Crystal  Space group  System  Theory  Bulk modulus [GPa]  expt.
NbRbSe₃  No. 38  -  PBEsol  33  -
Cd3SeTe2  I-4m2  -  Stillinger-Weber (force field)  46  -
Al₃CoCu₂  No. 123  -  PET-OMat-S (machine-learned potential)  133  -
BaMgSi  No. 129  -  PBEsol  37  -
SeSnTe  No. 156  -  PBE+D3(BJ)  56  -
Sb  No. 221  -  PBEsol  63  Sb (R-3m): bulk modulus = 39.8 GPa
L12 Au₃Pt  -  -  PET-OMAD-S (machine-learned potential)  187  -
PtCu3As2  P-4m2  -  MACE-MPA-0 (machine-learned potential)  112  -
Si  -  at 8 GPa  GFN1-xTB (tight binding)  129  Si (Fd-3m) at ambient pressure: bulk modulus = 98.8 GPa (300 K)
ordered Sn₀.₅Si₀.₅O₂  No. 109  -  PBEsol  216  -
Al₂Ga₂O₈Si  No. 12  -  SevenNet-0 (machine-learned potential)  171  -
K2TaVO6  P4/mmm  -  MACE-MPA-0 (machine-learned potential)  175  -
CuFeNdSi₃  No. 187  -  PET-OMat-S (machine-learned potential)  127  -
beta-LiPb  No. 221  -  r²SCAN+D3(BJ)  39  -
ordered ZnSn₀.₅Si₀.₅O₃  No. 14  -  SevenNet-0 (machine-learned potential)  198  -
GeSiO4  F-43m  -  PBE  127  -
Cd₃MgS₆Zn₂  No. 156  -  PBEsol  65  -
Au  Fm-3m  -  PBEsol  175  bulk modulus = 173.2 GPa (298 K, isothermal)
Ga4BAs5  R3m  -  GFN1-xTB (tight binding)  68  -
C₂SiW  No. 160  -  PET-OMat-S (machine-learned potential)  216  -
NbTi  No. 221  -  PET-OMAD-S (machine-learned potential)  116  -
CuLi₃  No. 221  -  PBEsol  28  -
ordered Ta₀.₅Nb₁.₅CN  No. 8  -  PET-OMat-S (machine-learned potential)  233  -
C₅Si₄Ti  No. 160  -  MACE-MPA-0 (machine-learned potential)  197  -
CoTi  No. 221  -  r2SCAN  161  bulk modulus = 154 GPa
GaO₃Sc  No. 12  -  SevenNet-0 (machine-learned potential)  138  -
Hg₃Mn₄Pd  No. 229  -  MACE-MPA-0 (machine-learned potential)  97  -
InAl2Sb3  P3m1  -  PET-OMat-S (machine-learned potential)  45  -
GeBiSbTe4  P2/m  -  PET-OMat-S (machine-learned potential)  34  -
Al₃Ni₃YZr₂  No. 44  -  PET-OMat-S (machine-learned potential)  116  -
Ca₃SeSi  No. 74  -  PBEsol  36  -
HgSSe₂Zn₂  No. 44  -  MACE-MPA-0 (machine-learned potential)  54  -